rutile GeO<sub>2</sub> by PBE+D3 (remark: doubtful: it includes the strain energy of another functional's geometry) => formation energy -1.70 eV atom⁻¹ [lab value: formation enthalpy = -2.004 eV/atom (298.15 K)]
AlIn<sub>2</sub>Ga<sub>2</sub>P<sub>3</sub>As<sub>2</sub> (space group Cm) by PET-OMat-S (machine-learned potential) => formation energy -0.34 eV atom⁻¹
YNbO4 (space group P21) by SevenNet-0 (machine-learned potential) => formation energy -3.02 eV atom⁻¹
rutile VO<sub>2</sub> (space group P4<sub>2</sub>/mnm) by GGA-PBE => formation energy -2.37 eV atom⁻¹ [lab value: formation enthalpy = -713 kJ/mol (tetragonal)]
NbSe2 (space group P63/mmc) by PBE+D3(BJ) => formation energy -0.86 eV atom⁻¹
Pb<sub>2</sub>HfTiO<sub>6</sub> (space group Pmm2) by r²SCAN (remark: doubtful: it includes the strain energy of another functional's geometry) => formation energy -2.71 eV atom⁻¹
GeSi<sub>3</sub>C<sub>3</sub>Sn (space group Cm) by GGA-PBEsol => formation energy 0.46 eV atom⁻¹
ilmenite-type MgTiO<sub>3</sub> by r²SCAN => formation energy -3.24 eV atom⁻¹ [lab value: formation enthalpy = -1573 kJ/mol (geikielite, rhombohedral, 298 K)]
Rb<sub>2</sub>SeBr<sub>3</sub>Cl<sub>3</sub> (space group R-3m) by r2SCAN+D3(BJ) => formation energy -1.31 eV atom⁻¹
ordered WSe<sub>1.5</sub>Te<sub>0.5</sub> (space group Pmc2<sub>1</sub>), free-standing 2D crystal, thickness 1 layer by LDA (remark: doubtful: it includes the strain energy of another functional's geometry) => formation energy -0.40 eV atom⁻¹
ordered Ta<sub>0.5</sub>Nb<sub>0.5</sub>C (space group P-6m2) by GGA-PBEsol (remark: doubtful: it includes the strain energy of another functional's geometry) => formation energy -0.44 eV atom⁻¹
Ca2Cd2SbAsI2 (space group Fmm2) by PBE+D3(BJ) => formation energy -0.74 eV atom⁻¹
Li9Bi2Sb (space group Immm) by GGA-PBEsol => formation energy -0.60 eV atom⁻¹
Fe<sub>4</sub>Co (space group R-3m) by PET-OMat-S (machine-learned potential) => formation energy 0.09 eV atom⁻¹
Li2TaNbO6 (space group R3) by GGA-PBEsol (remark: doubtful: it includes the strain energy of another functional's geometry) => formation energy -2.71 eV atom⁻¹
ZnSnAs<sub>2</sub> (space group P3m1) by LDA => formation energy -0.10 eV atom⁻¹ [lab value: ZnSnAs2 (I-42d): formation enthalpy = -58.6 kJ/mol, or -0.152 eV/atom]
Ga<sub>5</sub>AlP<sub>5</sub>As (space group Pm) by LDA => formation energy -0.42 eV atom⁻¹
Sc<sub>2</sub>AlN<sub>3</sub> (space group Cmc2<sub>1</sub>) by PET-OMat-S (machine-learned potential) => formation energy -1.64 eV atom⁻¹
Ta<sub>2</sub>W<sub>4</sub>C<sub>3</sub>N<sub>3</sub> (space group Cm) by SCAN (remark: doubtful: it includes the strain energy of another functional's geometry) => formation energy -0.48 eV atom⁻¹
IrPtSi<sub>2</sub> (space group P2<sub>1</sub>/m) by GGA-PBEsol => formation energy -0.79 eV atom⁻¹
NbNO (space group I4<sub>1</sub>md) by GGA-PBEsol => formation energy -1.81 eV atom⁻¹
GeSi2C2Sn (space group P3m1) by PBE+D3 => formation energy 0.46 eV atom⁻¹
HfSTe (space group P3m1) by PET-OMat-S (machine-learned potential) (remark: doubtful: it includes the strain energy of another functional's geometry) => formation energy -1.18 eV atom⁻¹
Sn<sub>2</sub>SiGeS<sub>8</sub>, free-standing 2D crystal by GGA-PBE => formation energy -0.33 eV atom⁻¹